Simulation summary

compound & symmetry & system & lab value & functional & remark & result \\
\hline
magnesium sulfide & P4$_{2}$/mnm, tetragonal & -1% biaxial strain in the (110) plane & unstrained MgS (Fm-3m): volume 17.61 Å³/atom (diffraction) & r²SCAN & - & volume 23.3 Å³/atom \\
Fe2 Ga2 S5 & P$\bar{3}$m1, trigonal & +2.4% uniaxial strain along [11-20], other dimensions held & - & optB86b-vdW & not the ground state & density of states within about 0.2 eV of the Fermi level 0.913 states/eV per atom; spin polarisation near the Fermi level -67.03 %; largest spin moment on one atom 3.257 μB \\